Simulation summary

Q: What does PBEsol give for a (001)-oriented scheelite-type zirconium silicate surface (7.8 Å thick)?
A: The surface energy σ is 1.09 J/m^2.

Task: estimate the LAK result for Zr substituting for Ti in dolomite-type BaB2TiO6 (R-3) (1 in 4) (remark: doubtful: it includes the strain energy of another functional's geometry).
Answer: substitution energy -1.11 eV

Q: What does PBEsol give for GaIn2Sb3 (P3m1, trigonal)?
A: The ΔHf is -0.07 eV atom⁻¹.

Task: estimate the PBEsol result for the Ga_Ge defect (4-fold site) in ordered Sn0.5Ge2Si0.5N4 (C2/m, monoclinic) (substituted fraction x = 1/8).
Answer: substitution energy 0.54 eV

Task: estimate the r2SCAN result for the B_C defect (site 3 of 3) in C5Nb2Si3 (Imm2, orthorhombic) (doped with 4% boron).
Answer: lattice parameter a 3.152 Å, b 16.22 Å, unit-cell parameter c 4.671 Å, mean dopant–neighbour distance over the 4 closest atoms 2.088 Å and change in average atomic volume 0.502 %

Measurements on bulk AgGaS2 (I-42d) find a band gap of 2.62 eV (298 K).
Q: What does HSE06+D3(BJ)-ATM give for a (110)-oriented chalcopyrite silver gallium sulfide surface (I-42d, tetragonal) (6.1 Å thick)?
A: The computed Eg (direct) is 2.953 eV.

Task: estimate the PBEsol result for the (010) surface of FeNiB2 (P21/m) (6.0 Å film).
Answer: workfunction 5.34 eV

Q: What does LDA give for the Fe_Ir× defect in CuFeIr4Se8 (F-43m, cubic) (28-atom simulation cell) (remark: not the ground state)?
A: The density of states within about 0.4 eV of the Fermi energy is 0.599 states/eV per atom, the spin polarization ratio near the Fermi energy is -35.02 %, the total spin moment ms of the cell is 9.55 Bohr magnetons and the maximum local spin moment is 3.241 Bohr magnetons.

Q: What does PBE give for a (0001)-oriented CoFe4 surface (R-3m, rhombohedral) (12.3 Å thick)?
A: The magnetization M is 2.44 μ_B/atom.

Q: What does r2SCAN give for Al2S6Zn3 (R3, rhombohedral)?
A: The lattice parameter a is 6.552 Å and the unit-cell parameter c is 18.34 Å.

Task: estimate the PBE result for Co8TaTi2W (P3m1, trigonal).
Answer: D_calc 10.45 g/cm³, mean nearest-neighbour distance 2.466 Å, lattice parameter a 4.728 Å, unit-cell parameter c 7.654 Å, average nearest-neighbor distance around W (CN = 16) 2.784 Å and average nearest-neighbor distance around Ta (CN = 16) 2.798 Å

Q: What does PBEsol give for the (100) surface of Fe2Ni3 (C2/m) (7.2 Å film)?
A: The workfunction is 4.40 eV.

Q: What does PBEsol give for a (010)-oriented CoFe3NiPd surface (Amm2, orthorhombic) (5.6 Å thick)?
A: The magnetization M is 1.94 μ_B/atom.

Measurements on ZrO2 (monoclinic, P21/c) find a mean surface energy of 2.9 J/m² (surface enthalpy, hydrated surface, averaged over facets, calorimetry on nanoparticles).
Q: What does r2SCAN give for a (010) slab of baddeleyite (zirconia) (13.1 Å thick)?
A: The surface energy σ is 2.59 J/m^2.

Task: estimate the PBEsol result for a (11-20)-oriented Co2RhRu2 surface (R3m, rhombohedral) (6.5 Å thick).
Answer: mean nearest-neighbour distance 2.447 Å, vertical distance between the film's topmost and bottommost nuclei 5.149 Å and separation of the closest pair of atoms 2.373 Å

Task: estimate the PBEsol result for the Sb_Si defect (site 4 of 4) in ordered Ta0.75Nb0.25SiC2 (P3m1, trigonal) (doped with 25% antimony).
Answer: density of states within about 0.4 eV of the Fermi energy 0.261 states/eV per atom

Task: estimate the PBEsol result for P substituting for C (next to 4 Si) in WSiC2 (P3m1) (1 in 16).
Answer: substitution energy 0.75 eV

Task: estimate the PBE result for NiRu (P4/mmm, tetragonal).
Answer: density of states within about 0.2 eV of the Fermi energy 1.426 states/eV per atom

Experimentally, Ag (Fm-3m) has a band gap of 0 eV (a metal, no gap).
Q: What does PBEsol give for Ag (R-3m)?
A: The computed E_gap is 0.00 eV.

Task: estimate the r2SCAN result for BiO2ScSe (Cmcm, orthorhombic) (remark: doubtful: it includes the strain energy of another functional's geometry).
Answer: ΔHf -2.09 eV atom⁻¹

Q: What does SCAN give for Al2InN7Sc4 (Cm, monoclinic) (remark: doubtful: it includes the strain energy of another functional's geometry)?
A: The ΔHf is -1.59 eV atom⁻¹.

Q: What does PBE give for the N_O defect (6-fold site) in lanthanum cuprate (Cmce, orthorhombic) (doped with 6.25% nitrogen)?
A: The density of states within about 0.4 eV of the Fermi energy is 0.224 states/eV per atom.

Q: What does optB88-vdW give for a (010)-oriented C3HfTa2 surface (Immm, orthorhombic) (4.5 Å thick) (remark: doubtful: it includes the strain energy of another functional's geometry)?
A: The surface energy σ is 2.12 J/m^2.

As measured, CdTe (F-43m) has an electron affinity of 4.28 eV.
Task: estimate the HSE06@PBE result for a (10-10)-oriented hexagonal cadmium telluride surface (P6_3mc, hexagonal) (7.9 Å thick).
Answer: EA 3.47 eV

Task: estimate the PBE result for Al substituting for Sn in Au2AgSn (P-6m2) (1 in 8) (remark: doubtful: it includes the strain energy of another functional's geometry).
Answer: substitution energy -0.50 eV

Q: What does PBE give for W3Ge2Si4 (C2/m)?
A: The volume is 14.3 Å^3/atom.

Task: estimate the revPBE+D3(BJ) result for zinc silicon nitride (R-3m, rhombohedral) (remark: doubtful: it includes the strain energy of another functional's geometry).
Answer: ΔHf -0.68 eV atom⁻¹

As measured, YFe3 (R-3m) has an ordered moment of 1.77 μB (polycrystal, for Fe, 2 K, mean over Fe sites).
Task: estimate the r2SCAN result for YFe3 (R-3m).
Answer: density of states within about 0.4 eV of the Fermi energy 0.743 states/eV per atom, spin polarization ratio near the Fermi energy -57.78 % and maximum local spin moment 2.607 Bohr magnetons

Q: What does PBE give for the (100) surface of WFeCo2P2 (Pmn21) (3.6 Å film)?
A: The workfunction is 4.51 eV.

Q: What does PBEsol give for a (11-20)-oriented C3Ga3Sc surface (P-6m2, hexagonal) (8.6 Å thick)?
A: The EA is 3.72 eV.

Q: What does SCAN give for a (11-20)-oriented Al2As2GaP surface (P3m1, trigonal) (7.9 Å thick) (remark: doubtful: it includes the strain energy of another functional's geometry)?
A: The surface energy σ is 0.87 J/m^2.

Task: estimate the AM05 result for MoN (P63/mmc).
Answer: density of states within about 0.4 eV of the Fermi energy 0.423 states/eV per atom